Simulation summary

optPBE-vdW predicts that substitutional Nb on the Zr site (6-fold site) in Zr3AlN2 (P63/mmc, no. 194) (1 in 24) has a density of states N(E) averaged over approximately E_F ± 0.4 eV of 0.451 states/eV per atom.
LDA gives Ga substituting for Zn in Pd2AgZn (P4/mmm) (25% Ga) a density of states N(E) averaged over approximately E_F ± 0.4 eV of 0.269 states/eV per atom.
PBEsol gives substitutional Pt on the Co site (site 2 of 2) in Co6Hf2ZrSi6 (C2/m, no. 12) (1 in 12) a density of states N(E) averaged over approximately E_F ± 0.4 eV of 0.554 states/eV per atom.
HSEsol gives La6NO5 (C2/m, no. 12) a density of states N(E) averaged over approximately E_F ± 0.4 eV of 0.331 states/eV per atom.
r2SCAN+rVV10 gives substitutional Au on the Pd site (site 1 of 4) in MoPd9Ag2 (P4/mmm, no. 123) (1 in 18) a density of states N(E) averaged over approximately E_F ± 0.4 eV of 0.904 states/eV per atom.
MS1 gives Ca2Ru2O7 (I41/amd, no. 141) a density of states N(E) averaged over approximately E_F ± 0.4 eV of 0.690 states/eV per atom.
r2SCAN+rVV10 gives nickel monoboride (Pnma, no. 62) a density of states N(E) averaged over approximately E_F ± 0.4 eV of 0.389 states/eV per atom.
HSE06 predicts that a neutral vacant Al site (2-fold site) in SrAg2Al5 (Immm, no. 71) (32-atom cell) has a density of states N(E) averaged over approximately E_F ± 0.4 eV of 0.259 states/eV per atom.
r2SCAN predicts that a neutral Ru vacancy in ScZrRu2 (Fm-3m) (32-atom cell) (remark: doubtful: the average over energy may be far from the value at the Fermi level itself, and can even change the other way) has a density of states N(E) averaged over approximately E_F ± 0.4 eV of 0.461 states/eV per atom.
HSE06 gives a neutral Rh-on-Al antisite in Mg2Rh2Al (P4/mbm) (40-atom cell) a density of states N(E) averaged over approximately E_F ± 0.4 eV of 0.189 states/eV per atom.
r2SCAN+SOC gives N substituting for C in Ti4ZnGeC2 (P-6m2) (1 in 8) a density of states N(E) averaged over approximately E_F ± 0.4 eV of 0.451 states/eV per atom.
PBEsol gives triiron aluminide (Fm-3m, no. 225) a density of states N(E) averaged over approximately E_F ± 0.4 eV of 1.044 states/eV per atom, a spin polarisation of the electronic states near the Fermi level of -20.29 % and a maximum local spin moment of 2.329 μ_B. In experiments on it, the ordered moment is 2.14 μB (D03, for Fe, the other Fe site, not Fe1).
r2SCAN gives Ru7Rh2Ni (P3m1, no. 156) a density of states N(E) averaged over approximately E_F ± 0.4 eV of 1.008 states/eV per atom.
r2SCAN+rVV10 predicts that Fe substituting for Mo in TiWMo2Si8 (P4/mmm) (1 in 8) has a density of states N(E) averaged over approximately E_F ± 0.4 eV of 0.221 states/eV per atom.
r2SCAN gives neutral antisite vanadium on the Cu sublattice in VCuGa2 (P4/mmm, no. 123) (32-atom cell) a density of states N(E) averaged over approximately E_F ± 0.4 eV of 0.392 states/eV per atom.
PBEsol predicts that Pt3Cu16Au2Zn3 (P1, no. 1) (close pair) has a density of states N(E) averaged over approximately E_F ± 0.4 eV of 0.350 states/eV per atom.
r2SCAN gives neutral antisite Ti on the Co sublattice in Ti2CrCo (Fm-3m, no. 225) (32-atom cell) (remark: doubtful) a density of states N(E) averaged over approximately E_F ± 0.4 eV of 0.854 states/eV per atom, a spin polarisation of the electronic states near the Fermi level of -34.64 %, a net μ_spin per cell of 12.37 μ_B and a maximum local spin moment of 2.508 μ_B.
PBEsol predicts that a neutral vacant Y site (20-fold site) in YAgAl2 (C2/m, no. 12) (36-atom cell) has a density of states N(E) averaged over approximately E_F ± 0.4 eV of 0.543 states/eV per atom.
N12 predicts that substitutional Mg on the In site in Pd2InSb (P-6m2, no. 187) (1 in 8) has a density of states N(E) averaged over approximately E_F ± 0.4 eV of 0.493 states/eV per atom.
r2SCAN-L gives La2Pd3Zn4Al (P-4m2, no. 115) a density of states N(E) averaged over approximately E_F ± 0.4 eV of 0.558 states/eV per atom.
rMS-RPBEl predicts that PtSbTe (P213) has a density of states N(E) averaged over approximately E_F ± 0.4 eV of 0.468 states/eV per atom.
r2SCAN gives a neutral vacant Y site (next to 2 Al and 4 Cl) in Y4AlCl5 (P-1, no. 2) (30-atom cell) a density of states N(E) averaged over approximately E_F ± 0.4 eV of 0.334 states/eV per atom.
r2SCAN+rVV10 predicts that substitutional Cd on the Cu site (site 1 of 3) in Ag5Cu3 (P4mm, no. 99) (1 in 12) has a density of states N(E) averaged over approximately E_F ± 0.4 eV of 0.276 states/eV per atom.
rSCAN gives HfTaC2 (R-3m, no. 166) a density of states N(E) averaged over approximately E_F ± 0.4 eV of 0.257 states/eV per atom.
PBEsol gives substitutional W on the Mo site in UMoC2 (Pnma, no. 62) (12.5% W) a density of states N(E) averaged over approximately E_F ± 0.4 eV of 0.928 states/eV per atom.
TM predicts that Mo6Ni7 (R-3m, no. 166) has a density of states N(E) averaged over approximately E_F ± 0.4 eV of 1.192 states/eV per atom.
r2SCAN+SOC gives a neutral vacant Ni site (site 3 of 3) in NbNi7 (P-6m2, no. 187) (24-atom cell) (remark: doubtful: the average over energy may be far from the value at the Fermi level itself, and can even change the other way) a density of states N(E) averaged over approximately E_F ± 0.4 eV of 1.353 states/eV per atom.
r2SCAN-L gives substitutional Cu on the Au site in Au12Ge (Im-3, no. 204) (4.17% Cu) (remark: doubtful) a density of states N(E) averaged over approximately E_F ± 0.4 eV of 0.355 states/eV per atom.
HSE03 gives Mg2YPt9 (P4/mmm, no. 123) a density of states N(E) averaged over approximately E_F ± 0.4 eV of 0.644 states/eV per atom.
r2SCAN+rVV10 predicts that L21 MnCo2Ge has a density of states N(E) averaged over approximately E_F ± 0.4 eV of 0.372 states/eV per atom, a spin polarisation of the electronic states near the Fermi level of 60.88 % and a maximum local spin moment of 3.222 μ_B. Measurements on it find an ordered moment of 3.25 μB (for Mn, XMCD).
LDA predicts that Heusler ScNi2Ga has a density of states N(E) averaged over approximately E_F ± 0.4 eV of 0.653 states/eV per atom.
r2SCAN+SOC gives Ta substituting for Nb in Zr3NbC2N2 (R-3m) (1 in 4) a density of states N(E) averaged over approximately E_F ± 0.4 eV of 0.298 states/eV per atom.